DFT results

formula  symmetry  theory  remark  result  lab value
La₂Th₃Sn₃C  P6₃/mcm  r2SCAN+rVV10  -  largest site-resolved magnetic moment 0.14 μ_B; spontaneous magnetization 0.03 T; modulus of the electron spin polarization P(EF) 5 %; magnetic energy difference ΔE = E_other − EFM (lowest-energy other order) 6 meV per magnetic atom  -
CaMnCdP₂  P2₁/m  r2SCAN+rVV10  -  largest site-resolved magnetic moment 3.92 μ_B; spontaneous magnetization 0.00 T; magnetic energy difference ΔE = E_other − EFM (lowest-energy other order) -279 meV per magnetic atom  -
ThOs  Pm3̄m  r2SCAN+rVV10  -  largest site-resolved magnetic moment 0.35 μ_B; spontaneous magnetization 0.00 T; modulus of the electron spin polarization P(EF) 0.0 %; magnetic energy difference ΔE = E_other − EFM (lowest-energy other order) -15.1 meV per magnetic atom  -
Bi₂Mn₂Te₅  P3̄m1  r2SCAN+rVV10  -  largest site-resolved magnetic moment 4.44 μ_B; spontaneous magnetization 0.00 T; magnetic energy difference ΔE = E_other − EFM (lowest-energy other order) -17 meV per magnetic atom  -
NaOs3O9  P-3m1  r2SCAN meta-GGA  -  largest site-resolved magnetic moment 0.38 μ_B; spontaneous magnetization 0.00 T; modulus of the electron spin polarization P(EF) 0.0 %; magnetic energy difference ΔE = E_other − EFM (lowest-energy other order) -12 meV per magnetic atom  -
Sr₂La₂Sb₃  I2₁3  r2SCAN meta-GGA  -  largest site-resolved magnetic moment 0.22 μ_B; spontaneous magnetization 0.05 T; modulus of the electron spin polarization P(EF) 90 %; magnetic energy difference ΔE = E_other − EFM (lowest-energy other order) 15.9 meV per magnetic atom  -
CrI3  P63/mcm  r2SCAN+rVV10  -  largest site-resolved magnetic moment 2.99 μ_B; spontaneous magnetization 0.00 T; magnetic energy difference ΔE = E_other − EFM (lowest-energy other order) -23 meV per magnetic atom  CrI3 (P3112): saturation magnetisation = 0.269 T; CrI3 (R-3): ordered moment = 3 μB (for Cr, 4 K, neutron powder diffraction)
Ni₂FeSbO₆  R3̄  r2SCAN+U  -  largest site-resolved magnetic moment 4.03 μ_B; spontaneous magnetization 0.00 T; magnetic energy difference ΔE = E_other − EFM (lowest-energy other order) -32 meV per magnetic atom  -
CoCu₇Be₈  Pm3̄m  r2SCAN meta-GGA  -  largest site-resolved magnetic moment 1.26 μ_B; spontaneous magnetization 0.09 T; modulus of the electron spin polarization P(EF) 2 %; magnetic energy difference ΔE = E_other − EFM (lowest-energy other order) 42 meV per magnetic atom  -
ScMgSi  P6̄2m  r2SCAN meta-GGA  -  largest site-resolved magnetic moment 0.39 μ_B; spontaneous magnetization 0.18 T; modulus of the electron spin polarization P(EF) 11 %; magnetic energy difference ΔE = E_other − EFM (lowest-energy other order) 7 meV per magnetic atom  -
Sc6RhTe2  P-62m  r2SCAN+rVV10  the magnetic order is undecided  largest site-resolved magnetic moment 0.10 μ_B; spontaneous magnetization 0.06 T; modulus of the electron spin polarization P(EF) 14 %; magnetic energy difference ΔE = E_other − EFM (lowest-energy other order) 2 meV per magnetic atom  -
LiCu₅Be(BF₄)F₁₂  P1̄  r2SCAN+rVV10  -  largest site-resolved magnetic moment 0.76 μ_B; spontaneous magnetization 0.00 T; magnetic energy difference ΔE = E_other − EFM (lowest-energy other order) -20 meV per magnetic atom  -
LiYSi  P6̄m2  r2SCAN meta-GGA  -  largest site-resolved magnetic moment 0.16 μ_B; spontaneous magnetization 0.09 T; modulus of the electron spin polarization P(EF) 41 %; magnetic energy difference ΔE = E_other − EFM (lowest-energy other order) 48 meV per magnetic atom  -
DyCrO₃ (dysprosium chromite)  Pnma  r2SCAN+U  4f moments left out  largest site-resolved magnetic moment 2.37 μ_B; spontaneous magnetization 0.00 T; magnetic energy difference ΔE = E_other − EFM (lowest-energy other order) -25 meV per magnetic atom  ordered moment = 9.6 μB (orthorhombic perovskite, for Dy, neutron diffraction)
HoMgO₃  Pnma  r2SCAN meta-GGA  4f moments left out  largest site-resolved magnetic moment 0.41 μ_B; spontaneous magnetization 0.20 T; magnetic energy difference ΔE = E_other − EFM (lowest-energy other order) 1 meV per magnetic atom  -
C15 CaIr₂  -  r2SCAN+rVV10  -  largest site-resolved magnetic moment 0.23 μ_B; spontaneous magnetization 0.10 T; modulus of the electron spin polarization P(EF) 4 %; magnetic energy difference ΔE = E_other − EFM (lowest-energy other order) 4 meV per magnetic atom  -
NaLi₂CoF₆  R3  r2SCAN+U  -  largest site-resolved magnetic moment 3.14 μ_B; spontaneous magnetization 0.00 T; magnetic energy difference ΔE = E_other − EFM (lowest-energy other order) -1 meV per magnetic atom  -
LuCoC  P42/mmc  r2SCAN+rVV10  -  largest site-resolved magnetic moment 1.40 μ_B; spontaneous magnetization 0.05 T; modulus of the electron spin polarization P(EF) 41 %; magnetic energy difference ΔE = E_other − EFM (lowest-energy other order) -44 meV per magnetic atom  -
AcNi₂  I4₁/amd  r2SCAN meta-GGA  the magnetic order is undecided  largest site-resolved magnetic moment 0.13 μ_B; spontaneous magnetization 0.04 T; modulus of the electron spin polarization P(EF) 17 %; magnetic energy difference ΔE = E_other − EFM (lowest-energy other order) 0.0 meV per magnetic atom  -
Li₂LaI₃  R3̄m  r2SCAN meta-GGA  the magnetic order is undecided  largest site-resolved magnetic moment 0.07 μ_B; spontaneous magnetization 0.01 T; modulus of the electron spin polarization P(EF) 15 %; magnetic energy difference ΔE = E_other − EFM (lowest-energy other order) 2 meV per magnetic atom  -
ordered Fe₃Ge₀.₅Si₀.₅  Fm3̄m  r2SCAN meta-GGA  -  largest site-resolved magnetic moment 2.69 μ_B; spontaneous magnetization 1.87 T; modulus of the electron spin polarization P(EF) 5 %; magnetic energy difference ΔE = E_other − EFM (lowest-energy other order) 146 meV per magnetic atom  -
NaReO₃  Pm3̄m  r2SCAN meta-GGA  the magnetic order is undecided  largest site-resolved magnetic moment 0.19 μ_B; spontaneous magnetization 0.00 T; modulus of the electron spin polarization P(EF) 0.0 %; magnetic energy difference ΔE = E_other − EFM (lowest-energy other order) -1 meV per magnetic atom  -
MoRuP  Pnma  r2SCAN meta-GGA  -  largest site-resolved magnetic moment 0.49 μ_B; spontaneous magnetization 0.00 T; modulus of the electron spin polarization P(EF) 0.0 %; magnetic energy difference ΔE = E_other − EFM (lowest-energy other order) -8 meV per magnetic atom  -
Li2CuCoO4  Imma  r2SCAN+U  -  largest site-resolved magnetic moment 1.00 μ_B; spontaneous magnetization 0.00 T; magnetic energy difference ΔE = E_other − EFM (lowest-energy other order) -25 meV per magnetic atom  -